DFT results

compound & space group & method & result & measured \\
\hline
LiNaO & P$\bar{6}$2m, No. 189 & DFT-r2SCAN & E$_f$ -1.56 eV/atom & - \\
CdNiTi$_4$ & P4/mmm, No. 123 & DFT-PBE & E$_f$ -0.18 eV/atom & - \\
CuGeLu & P6$_3$mc, No. 186 & DFT-r2SCAN & E$_f$ -0.71 eV/atom & - \\
BeCY & P6$_3$/mmc, No. 194 & DFT-r2SCAN & crystallographic density D$_x$ 4.97 g/cc; E$_{hull}$ (compound itself excluded from the hull) 41 meV per atom; atomisation energy per atom 5.50 eV/atom; density of states at the Fermi level 0.37 per eV per atom & - \\
TlBaCuS3 & Cmcm & DFT-r2SCAN & total magnetic moment per atom 0.00 Bohr magnetons per atom & - \\
Sn$_2$Ti$_3$ & R$\bar{3}$m, No. 166 & DFT-r2SCAN & total magnetic moment per atom 0.76 Bohr magnetons per atom & - \\
FeSSb & P2$_1$/c, No. 14 & r2SCAN+rVV10 & calculated E$_g$ 0.86 eV & - \\
O$_3$Sb$_2$ & I4$_1$cd, No. 110 & r2SCAN+rVV10 & atomic volume 21.4 A^3/atom & O3Sb2 (Fd-3m): volume = 17.17 Å³/atom (diffraction) \\
Fe$_4$Ge$_4$Sc$_3$ & Immm, No. 71 & DFT-r2SCAN & calculated E$_g$ 0.00 eV & - \\
BiHg$_4$Pt$_3$Rb & P6/mmm, No. 191 & DFT-r2SCAN & total magnetic moment per atom 0.00 Bohr magnetons per atom & - \\
Br$_2$Ca$_4$SSn & Cccm, No. 66 & r2SCAN+rVV10 & calculated E$_g$ 0.34 eV & - \\
Co2(OH)3Br & R-3m & DFT-PBE & atomic volume 11.6 A^3/atom & - \\
CaSnSr & Pnma, No. 62 & DFT-HSE06 & E$_f$ -0.74 eV/atom & - \\
Na$_5$O$_8$V$_3$ & P1, No. 1 & DFT-r2SCAN & largest local moment 1.33 μB; μ$_{0M}$ 0.27 T; min(E$_{non}$-FM) − E$_{FM}$ 9 meV per magnetic atom & - \\
BeNiSi$_2$W$_2$ & Cmcm, No. 63 & DFT-r2SCAN & atomic volume 11.8 A^3/atom & - \\
BeF$_4$Rb$_2$ & P$\bar{3}$m1, No. 164 & DFT-PBE & E$_f$ -3.02 eV/atom & - \\